Ni2MnPtO8 [P2/m], at 300 K by r²SCAN+U (remark: metallic, and in good metals electrons carry most of the heat; the lattice part leaves out scattering by electrons, so may be too high) -> a-axis lattice thermal conductivity 14 W/m-K, κ_lat (b axis) 22 W/m-K, lattice part of the thermal conductivity along c 16 W/m-K
tetragonal Sr3Al2O6 (tristrontium aluminate) [I4/mmm, #139], at 300 K by r²SCAN -> lattice thermal conductivity κL 8.9 W/m-K, lattice thermal conductivity without isotope scattering 9.0 W/m-K, κph with boundary scattering for 100 nm grains 6.5 W/m-K, thermal diffusivity α (lattice only) 3.6 mm²/s, isochoric heat capacity per unit volume 2.51 MJ/(m³ K), mode-heat-capacity-weighted average anharmonic linewidth as a percentage of frequency 1.8
α-WLa2O6, at 300 K by r²SCAN -> a-axis lattice thermal conductivity 1.8 W/m-K, κ_lat (b axis) 1.1 W/m-K, lattice part of the thermal conductivity along c 1.6 W/m-K
monoclinic GaRb3O3 [C2/m, #12], at 300 K by r²SCAN -> lattice thermal conductivity κL 1.0 W/m-K, lattice thermal conductivity without isotope scattering 1.0 W/m-K, κph with boundary scattering for 100 nm grains 0.91 W/m-K, thermal diffusivity α (lattice only) 0.56 mm²/s, isochoric heat capacity per unit volume 1.82 MJ/(m³ K), mode-heat-capacity-weighted average anharmonic linewidth as a percentage of frequency 6.0
orthorhombic NpAgCsS3 [Cmcm, #63], at 300 K by r²SCAN+rVV10 -> lattice thermal conductivity κL 2.6 W/m-K, lattice thermal conductivity without isotope scattering 2.6 W/m-K, κph with boundary scattering for 100 nm grains 1.9 W/m-K, thermal diffusivity α (lattice only) 1.8 mm²/s, isochoric heat capacity per unit volume 1.44 MJ/(m³ K), mode-heat-capacity-weighted average anharmonic linewidth as a percentage of frequency 1.6
rhombohedral CrSc3Mg2S8 [R-3m, #166], at 300 K by r²SCAN -> lattice thermal conductivity κL 12 W/m-K, lattice thermal conductivity without isotope scattering 12 W/m-K, κph with boundary scattering for 100 nm grains 5.4 W/m-K, thermal diffusivity α (lattice only) 6.6 mm²/s, isochoric heat capacity per unit volume 1.76 MJ/(m³ K), mode-heat-capacity-weighted average anharmonic linewidth as a percentage of frequency 0.99
CaGa2As2 [P63/mmc], at 300 K by r²SCAN -> lattice thermal conductivity κL 7.3 W/m-K, lattice thermal conductivity without isotope scattering 7.4 W/m-K, κph with boundary scattering for 100 nm grains 4.9 W/m-K, thermal diffusivity α (lattice only) 4.3 mm²/s, isochoric heat capacity per unit volume 1.71 MJ/(m³ K), mode-heat-capacity-weighted average anharmonic linewidth as a percentage of frequency 0.93
monoclinic AlPtCa2O6 [P21/c, #14], at 600 K by r²SCAN (remark: metallic, and in good metals electrons carry most of the heat; the lattice part leaves out scattering by electrons, so may be too high) -> lattice thermal conductivity κL 4.0 W/m-K, lattice thermal conductivity without isotope scattering 4.0 W/m-K, κph with boundary scattering for 100 nm grains 3.1 W/m-K, thermal diffusivity α (lattice only) 1.1 mm²/s, isochoric heat capacity per unit volume 3.56 MJ/(m³ K), mode-heat-capacity-weighted average anharmonic linewidth as a percentage of frequency 3.5
Mn3Ga2O8 [C2/m], at 600 K by r²SCAN+U -> a-axis lattice thermal conductivity 4.5 W/m-K, κ_lat (b axis) 7.7 W/m-K, lattice part of the thermal conductivity along c 4.4 W/m-K
Ni2InSbO6 [R3], at 600 K by r²SCAN+U -> lattice thermal conductivity κL 6.0 W/m-K, lattice thermal conductivity without isotope scattering 6.1 W/m-K, κph with boundary scattering for 100 nm grains 4.0 W/m-K, thermal diffusivity α (lattice only) 1.7 mm²/s, isochoric heat capacity per unit volume 3.46 MJ/(m³ K), mode-heat-capacity-weighted average anharmonic linewidth as a percentage of frequency 3.0
trigonal NiZnMgF6 [P-31c, #163], at 300 K by r²SCAN+U -> lattice thermal conductivity κL 6.6 W/m-K, lattice thermal conductivity without isotope scattering 6.7 W/m-K, κph with boundary scattering for 100 nm grains 4.7 W/m-K, thermal diffusivity α (lattice only) 2.1 mm²/s, isochoric heat capacity per unit volume 3.17 MJ/(m³ K), mode-heat-capacity-weighted average anharmonic linewidth as a percentage of frequency 2.0
monoclinic zirconium oxide, at 300 K by r²SCAN -> lattice thermal conductivity κL 10 W/m-K, lattice thermal conductivity without isotope scattering 10 W/m-K, κph with boundary scattering for 100 nm grains 7.6 W/m-K, thermal diffusivity α (lattice only) 3.9 mm²/s, isochoric heat capacity per unit volume 2.65 MJ/(m³ K), mode-heat-capacity-weighted average anharmonic linewidth as a percentage of frequency 1.6; vs expt.: thermal conductivity 7.1 W/(m K) (monoclinic, ceramic, 298 K, undoped)
post-perovskite calcium tin oxide, at 600 K by r²SCAN -> a-axis lattice thermal conductivity 8.7 W/m-K, κ_lat (b axis) 3.6 W/m-K, lattice part of the thermal conductivity along c 5.8 W/m-K
TcO2 [P21/c], at 300 K by r²SCAN -> a-axis lattice thermal conductivity 28 W/m-K, κ_lat (b axis) 36 W/m-K, lattice part of the thermal conductivity along c 29 W/m-K
trigonal IrAlYO6 [P-31c, #163], at 600 K by r²SCAN -> lattice thermal conductivity κL 4.2 W/m-K, lattice thermal conductivity without isotope scattering 4.2 W/m-K, κph with boundary scattering for 100 nm grains 3.3 W/m-K, thermal diffusivity α (lattice only) 1.3 mm²/s, isochoric heat capacity per unit volume 3.22 MJ/(m³ K), mode-heat-capacity-weighted average anharmonic linewidth as a percentage of frequency 2.7
calcium-ferrite-type CaGa2O4 [Pnma], at 600 K by r²SCAN -> lattice thermal conductivity κL 4.1 W/m-K, lattice thermal conductivity without isotope scattering 4.1 W/m-K, κph with boundary scattering for 100 nm grains 3.6 W/m-K, thermal diffusivity α (lattice only) 1.1 mm²/s, isochoric heat capacity per unit volume 3.76 MJ/(m³ K), mode-heat-capacity-weighted average anharmonic linewidth as a percentage of frequency 4.9
tetragonal Cu9SbAs2S12 [I-42m, #121], at 300 K by r²SCAN -> a-axis lattice thermal conductivity 5.0 W/m-K, κ_lat (b axis) 5.0 W/m-K, lattice part of the thermal conductivity along c 4.1 W/m-K
monoclinic Ga2Ag2GeO6 [C2/m, #12], at 600 K by r²SCAN -> lattice thermal conductivity κL 7.7 W/m-K, lattice thermal conductivity without isotope scattering 7.8 W/m-K, κph with boundary scattering for 100 nm grains 5.4 W/m-K, thermal diffusivity α (lattice only) 2.5 mm²/s, isochoric heat capacity per unit volume 3.04 MJ/(m³ K), mode-heat-capacity-weighted average anharmonic linewidth as a percentage of frequency 4.2
orthorhombic SnAu2BaS4 [I222, #23], at 300 K by r²SCAN+rVV10 -> lattice thermal conductivity κL 1.2 W/m-K, lattice thermal conductivity without isotope scattering 1.2 W/m-K, κph with boundary scattering for 100 nm grains 0.93 W/m-K, thermal diffusivity α (lattice only) 0.82 mm²/s, isochoric heat capacity per unit volume 1.48 MJ/(m³ K), mode-heat-capacity-weighted average anharmonic linewidth as a percentage of frequency 3.0
Ba3TiSn2O9 [P-3m1], at 600 K by r²SCAN -> a-axis lattice thermal conductivity 3.5 W/m-K, κ_lat (b axis) 3.5 W/m-K, lattice part of the thermal conductivity along c 3.5 W/m-K
monoclinic CaSr5Te6 [C2/m, #12], at 300 K by r²SCAN+rVV10 -> a-axis lattice thermal conductivity 7.0 W/m-K, κ_lat (b axis) 6.3 W/m-K, lattice part of the thermal conductivity along c 7.1 W/m-K
Ca2In2S5 [P-3m1], at 600 K by r²SCAN+rVV10 -> a-axis lattice thermal conductivity 4.7 W/m-K, κ_lat (b axis) 4.7 W/m-K, lattice part of the thermal conductivity along c 0.99 W/m-K
γ-gallium(II) selenide, at 300 K by r²SCAN+rVV10 -> lattice thermal conductivity κL 18 W/m-K, lattice thermal conductivity without isotope scattering 19 W/m-K, κph with boundary scattering for 100 nm grains 8.1 W/m-K, thermal diffusivity α (lattice only) 11 mm²/s, isochoric heat capacity per unit volume 1.59 MJ/(m³ K), mode-heat-capacity-weighted average anharmonic linewidth as a percentage of frequency 0.69; vs expt.: GaSe (P-6m2): thermal conductivity 2 W/(m K) (single crystal, along c, 300 K, read from curves of Guseinov & Rasulov 1966)
trigonal ordered CdTe0.8Se0.2 [P3m1, #156], at 300 K by r²SCAN+rVV10 -> a-axis lattice thermal conductivity 3.1 W/m-K, κ_lat (b axis) 3.1 W/m-K, lattice part of the thermal conductivity along c 2.6 W/m-K
triclinic SnAg2SrSeS3 [P1, #1], at 300 K by r²SCAN+rVV10 -> a-axis lattice thermal conductivity 0.52 W/m-K, κ_lat (b axis) 0.53 W/m-K, lattice part of the thermal conductivity along c 0.59 W/m-K
Al5C3N [P63mc], at 600 K by r²SCAN -> a-axis lattice thermal conductivity 13 W/m-K, κ_lat (b axis) 13 W/m-K, lattice part of the thermal conductivity along c 8.9 W/m-K
hexagonal MoSeS (molybdenum sulfide selenide) [P-6m2, #187], at 300 K by r²SCAN+rVV10 -> lattice thermal conductivity κL 47 W/m-K, lattice thermal conductivity without isotope scattering 54 W/m-K, κph with boundary scattering for 100 nm grains 20 W/m-K, thermal diffusivity α (lattice only) 25 mm²/s, isochoric heat capacity per unit volume 1.89 MJ/(m³ K), mode-heat-capacity-weighted average anharmonic linewidth as a percentage of frequency 0.25
trigonal FeMg2BaH8 [P-3m1, #164], at 300 K by r²SCAN -> lattice thermal conductivity κL 5.8 W/m-K, lattice thermal conductivity without isotope scattering 5.9 W/m-K, κph with boundary scattering for 100 nm grains 4.0 W/m-K, thermal diffusivity α (lattice only) 3.0 mm²/s, isochoric heat capacity per unit volume 1.93 MJ/(m³ K), mode-heat-capacity-weighted average anharmonic linewidth as a percentage of frequency 3.5
orthorhombic Ba3GeS5 [Pnma, #62], at 300 K by r²SCAN+rVV10 -> a-axis lattice thermal conductivity 0.84 W/m-K, κ_lat (b axis) 0.89 W/m-K, lattice part of the thermal conductivity along c 0.95 W/m-K
tetragonal ZrZn6Ba6S14 [I4/mcm, #140], at 600 K by r²SCAN+rVV10 -> lattice thermal conductivity κL 0.73 W/m-K, lattice thermal conductivity without isotope scattering 0.73 W/m-K, κph with boundary scattering for 100 nm grains 0.66 W/m-K, thermal diffusivity α (lattice only) 0.43 mm²/s, isochoric heat capacity per unit volume 1.68 MJ/(m³ K), mode-heat-capacity-weighted average anharmonic linewidth as a percentage of frequency 7.4
Ba3Sc2Bi4 [C2/m], at 300 K by r²SCAN+rVV10 -> lattice thermal conductivity κL 1.0 W/m-K, lattice thermal conductivity without isotope scattering 1.1 W/m-K, κph with boundary scattering for 100 nm grains 0.84 W/m-K, thermal diffusivity α (lattice only) 1.0 mm²/s, isochoric heat capacity per unit volume 1.04 MJ/(m³ K), mode-heat-capacity-weighted average anharmonic linewidth as a percentage of frequency 1.4
Sr2CaTe3 [Immm], at 300 K by r²SCAN+rVV10 -> a-axis lattice thermal conductivity 6.8 W/m-K, κ_lat (b axis) 8.0 W/m-K, lattice part of the thermal conductivity along c 6.2 W/m-K